r2SCAN meta-GGA predicts that cubic TiSrO3 (Pm-3m, No. 221) (+1% strain applied along the [001] axis) (remark: without LO-TO splitting) has a highest phonon wavenumber at q = 0 (without LO–TO splitting) of 540 1/cm. Experiment gives unstrained TiSrO3 (cubic perovskite, Pm-3m) a highest zone-centre phonon of 546 cm⁻¹ (earlier experimental reports).

DFT (PBEsol) predicts that ordered In0.25Ga0.5Al0.25Sb (Pmm2, No. 25) has a polycrystalline transverse sound velocity of 2.269 km/s and an elastic Debye temperature θD of 241.6 K.

DFT (PBE) predicts that IrNiGe2 (Pmn21) has a lattice parameter a of 3.632 Å, a b lattice parameter of 5.388 Å, a unit cell dimension c of 6.140 Å, a crystallographic density Dx of 10.95 g/cc, a mean nearest-neighbour (NN) spacing of 2.430 Å and a d_min(Ir–first shell) of 2.430 Å.

r2SCAN meta-GGA gives Ge2C3 (R-3m, No. 166) (at 4.5 gigapascals) a density of electronic states g(E) within roughly 0.2 eV on either side of the Fermi level of 0.158 states/eV per atom.

PET-OMat-S (machine-learned potential) gives CdPbS2 (R3m, No. 160) a volume of 30.6 A^3/atom.

vdW-DF-cx predicts that MgGe3Zn2O6 (P3m1, No. 156) (lattice fixed to that of MgSn3Zn2O6) (remark: doubtful) has a harmonic mean of the directional hole effective masses of 1.742 m0.

r2SCAN+D3(BJ) predicts that In5Ga3Se8 (P3m1) (+2.4% shear strain between [0001] and [1-100]) has a calculated band gap of 0.79 eV.

EAM (force field) predicts that Ni2Fe5 (C2/m, No. 12) (under biaxial strain of -2.4% in the (001) plane) has a volume of 10.6 A^3/atom.